formula	space group	system	theory	remark	result	experimental value
MnBeZn$_{2}$O$_{4}$	I$\bar{4}$2m	uniaxial strain ε = -0.8% along [110]	r2SCAN+rVV10	-	volume 10.5 Å³/atom	-
Pt$_{7}$Ni$_{2}$	P$\bar{3}$1m	(11$\bar{2}$0) biaxial strain, ε = +1.6%	MEAM (force field)	-	energy relative to the unstrained cell 6.791 meV/atom; mean in-plane stress, positive in tension 4.667 GPa	-
Ga$_{3}$BP$_{4}$	P$\bar{4}$m2	(001) biaxial strain, ε = +1.5%	LDA	-	volume 18.0 Å³/atom	-
SmBi$_{2}$O$_{4}$Br	P4/mmm	-	r2SCAN	-	volume 17.8 Å³/atom	volume 17.56 Å³/atom (diffraction)
GaAsO$_{4}$	C222$_{1}$	-	PBEsol	-	formation energy -1.52 eV/atom	GaAsO4 (P3121): formation enthalpy -240.6 kcal/mol (298 K)
Hf$_{2}$Sn	I4/mmm	-	PBEsol	-	phonon-limited resistivity at 300 K 39.2 μΩ cm	-
MoWIrNi	Fmmm	-	r2SCAN	-	density 15.75 g/cm³; mean distance to the nearest neighbour 2.630 Å; lattice constant a 5.426 Å; lattice constant b 7.751 Å; lattice constant c 10.64 Å; mean distance from Mo to its 12 nearest neighbours 2.704 Å	-
CdPb$_{5}$Se$_{3}$Te$_{3}$	P3m1	-	r2SCAN	doubtful: the gap is so narrow that the bands may be inverted	hole mass (harmonic mean over directions) 0.272 m_e	-
CuF$_{3}$	C2/m	(001) biaxial strain, ε = -0.8%	PBEsol+D3(BJ)	-	largest spin moment on one atom 0.147 μB	-
BaMnSnSb	Cmcm	-	HSE06	-	formation energy -0.57 eV/atom	-
Sc2Se	I4/mmm	on the lattice of Sc2Te	PBEsol	-	lowest optical phonon at the zone centre (negative if imaginary) 97.95 cm⁻¹	-
MnFe$_{2}$Ni	I4/mmm	(001) biaxial strain, ε = +1%	PBEsol	doubtful	net magnetic moment 0.50 μB/atom	-
InGa$_{2}$NSb$_{2}$	Cm	-	PBEsol	-	formation energy 0.04 eV/atom	-
Rh$_{3}$AsP	I2$_{1}$2$_{1}$2$_{1}$	(100) in-plane biaxial strain of +2.4%, no out-of-plane cell relaxation	r2SCAN	-	mean distance to the nearest neighbour 2.393 Å; shortest distance from P to its first shell of neighbours 2.344 Å; longest distance from P to its first shell of neighbours 2.557 Å	-
In$_{2}$P$_{2}$S$_{2}$Te$_{5}$Se	P1	uniaxial strain ε = +1% along [010]	r2SCAN	-	mean transverse strain -0.326 %	-
Cd$_{5}$STe$_{2}$Se$_{2}$	P1	-	PET-OMAD-S (machine-learned potential)	-	volume 29.7 Å³/atom	-
K$_{2}$CaIBr$_{3}$	Cm	uniaxial strain ε = +2% along [010]	HSE06	-	calculated smallest direct gap 4.704 eV	-
TiSn$_{3}$S$_{7}$Se	R3m	-	PET-OMat-S (machine-learned potential)	-	lowest optical phonon at the zone centre (negative if imaginary) 31.23 cm⁻¹	-
Cd$_{3}$Be$_{3}$S$_{5}$Te	P3m1	-	HSE06	doubtful: it includes the strain energy of another functional's geometry	formation energy -0.68 eV/atom	-
Hf2TiSiC4	P3m1	-	optB88-vdW	-	volume 13.8 Å³/atom	-
MgP$_{2}$	Pna2$_{1}$	-	DSH	-	calculated band gap 2.27 eV	-
SiTe2	Fd-3m	-	WC+SOC	doubtful	density of states within about 0.4 eV of the Fermi level 0.593 states/eV per atom	-
Cu$_{2}$SiS$_{3}$	Cmc2$_{1}$	uniaxial strain ε = -1% along [100]	r2SCAN	-	static dielectric constant 9.6	-
CuSnAsTe	R3m	-	PBEsol	-	volume 26.7 Å³/atom	-
Cd4S3Se	Cm	-	r2SCAN	-	mean electronic relative permittivity 5.646; long-wavelength refractive index (mean over directions) 2.376	CdSe0.25S0.75 (alloy, P63mc): refractive index 2.32 (film, transmission)
Rb2LiIrBr6	P-3m1	+2.4% biaxial strain in the (11-20) plane	rev-vdW-DF2	-	energy relative to the unstrained cell 3.192 meV/atom; mean in-plane stress, positive in tension 0.679 GPa	-
Mo$_{2}$WMn$_{6}$Pt$_{3}$	C2/m	-	PBEsol	-	net magnetic moment 0.46 μB/atom	-
Ta$_{6}$NiPt$_{3}$	Amm2	(100) biaxial strain, ε = +1.5%	HSE12s	-	calculated band gap 0.00 eV	-
FeCo$_{5}$Te$_{6}$	R$\bar{3}$	-	r2SCAN	-	density of states within about 0.4 eV of the Fermi level 0.802 states/eV per atom; highest zone-centre vibration of the computed cell 229.5 cm⁻¹; energy of mixing from CoTe and FeTe in the P63/mmc structure 42.73 meV/atom	-
ordered Zn$_{0.25}$Cd$_{0.75}$Te	R3m	-	r2SCAN	-	formation energy -0.55 eV/atom	-
MgNiTh$_{2}$N$_{4}$	Pmm2	shear strain of +1.5% between the [001] and [100] directions	r2SCAN+SOC	-	density of states within about 0.2 eV of the Fermi level 0.197 states/eV per atom; energy relative to the unstrained cell 0.216 meV/atom; shear stress 0.310 GPa	-
B27 TiSi	-	(001) biaxial strain, ε = +0.5%	MACE-MPA-0 (machine-learned potential)	-	volume 14.8 Å³/atom	-